Calculated properties

MgMnNi4Au2N2 [I4/mmm], -2% biaxial strain in the (100) plane by vdW-DF-cx (remark: not the ground state) -> net magnetic moment μ 0.35 μB/atom
Mg2Ga [P-62m] by PBEsol -> average DOS within approximately ±0.2 eV of the Fermi level 0.313 states/eV per atom
Mg2HfZrRh4 [P4/mmm, no. 123] by SCAN+rVV10 (remark: doubtful: it includes the strain energy of another functional's geometry) -> E_f -0.96 eV atom⁻¹
Lu2S [P63mc, no. 186] by SevenNet-l3i5 (machine-learned potential) -> lowest zone-centre optic mode frequency (negative when imaginary) 46.64 cm-1
ZrRuPdGa [I-4m2, no. 119] by PET-OMat-S (machine-learned potential) -> K_0 167 GPa
MgZnSi [P-62m, no. 189] by r2SCAN -> volume 16.6 Å3/atom
magnesium orthogermanate (Mg2GeO4) [Imma, no. 74], +1% strain applied along the [001] axis by r2SCAN+D3(BJ) -> elastic strain energy 0.620 meV/atom, uniaxial stress (+ tensile, − compressive) 1.950 GPa
CaZn2In [P4/mmm] by PET-OMAD-S (machine-learned potential) -> K_0 46 GPa
BeIn2SnAs2P2 [C2, no. 5], at a pressure of 1 GPa by PBEsol -> volume 23.2 Å3/atom
SnSbAsO6 [P312] by SOGGA -> elastic modulus C13 66.35 GPa, elastic modulus C33 117.6 GPa, elastic modulus C44 37.98 GPa, Hill-averaged Poisson ratio 0.317, polycrystalline longitudinal elastic wave velocity v_l 5.568 km s⁻¹, transverse elastic wave velocity in the polycrystal 2.881 km s⁻¹
Cd5Se3Te2 [Imm2, no. 44] by HSE06 -> E_f -0.69 eV atom⁻¹
LaAgIn5 [P4/mmm, no. 123] by HSE06 -> K_0 53 GPa
chalcopyrite magnesium germanium arsenide, at a pressure of 1.5 GPa by HSE06 -> lowest zone-centre optic mode frequency (negative when imaginary) 72.75 cm-1
MgScCu2 [Fm-3m, no. 225] by HSE06 -> theoretical band gap 0.00 eV
PdTl2Br6 [Fm-3m] by PBEsol -> volume 28.6 Å3/atom
Ti2PtS3Se3 [P3m1, no. 156], in the unit cell of Sn2PtS3Se3 by rVV10 -> average DOS within approximately ±0.2 eV of the Fermi level 0.350 states/eV per atom
Nb4Rh4Ga2BiSb [I-4], on the lattice of Nb4Co4Ga2BiSb by HSE06 -> theoretical band gap 0.95 eV
MgGa2Se3Te [P1, no. 1], +1.5% axial strain along [010] at fixed cross-section by r2SCAN -> static dielectric constant ε_0 9.2
Na2YBiTe3Se [Pm, no. 6], under biaxial strain of +2% in the (010) plane by PBEsol -> theoretical band gap 1.48 eV
Pd2CuSn4 [R-3m], at 3 GPa by PBEsol -> theoretical band gap 0.00 eV
MgCdZn2S4 [Amm2] by LDA -> effective mass of electrons 0.17 m0
Cs2SnH6 [P-3m1] by MACE-MPA-0 (machine-learned potential) -> volume 19.7 Å3/atom
LaCaNiCu [Amm2, no. 38] by SCAN (remark: doubtful: it includes the strain energy of another functional's geometry) -> E_f -0.20 eV atom⁻¹
Ga2NP [P-4m2] by SevenNet-l3i5+D3(BJ) (machine-learned potential) -> lowest zone-centre optic mode frequency (negative when imaginary) 83.00 cm-1
Ni2Ir [P-6m2, no. 187] by optB88-vdW -> E_f 0.08 eV atom⁻¹
strontium peroxide (SrO2) [Cmcm, no. 63] by LDA -> volume 16.3 Å3/atom [measured: SrO2 (I4/mmm): volume 13.76 Å³/atom (diffraction)]
GeSb2Se2Te2 [R-3m, no. 166], under biaxial strain of +1% in the (10-10) plane by PET-OMat-S (machine-learned potential) -> elastic strain energy 1.267 meV/atom, avg. in-plane stress (+ = tension) 0.724 GPa
L12 Ni3Ga by HSEsol -> average DOS within approximately ±0.4 eV of the Fermi level 0.251 states/eV per atom, spin polarisation in the vicinity of the Fermi level -10.55 %, largest single-site spin moment (m_max) 0.489 μ_B
ScNbV2P2 [I4mm, no. 107] by PBEsol -> lowest zone-centre optic mode frequency (negative when imaginary) 151.9 cm-1
alpha-copper gallium oxide, at a pressure of 5 GPa by PBEsol+D3 -> volume 10.6 Å3/atom [measured: CuGaO2 (R-3m) at ambient pressure: volume 11.32 Å³/atom (diffraction)]
Mn7Ir [I4/mmm, no. 139] by AM05 (remark: doubtful: it includes the strain energy of another functional's geometry) -> E_f 0.54 eV atom⁻¹
GaAl2N3 [I-4m2], at 1.5 GPa by r2SCAN -> lowest zone-centre optic mode frequency (negative when imaginary) 218.9 cm-1, average lattice thermal conductivity at 300 K 137.4 W/(m·K), in-plane (⊥ c) lattice thermal conductivity at 300 K 163.8 W/(m·K), directionally averaged lattice thermal conductivity at 300 K without isotope scattering 144.4 W/(m·K)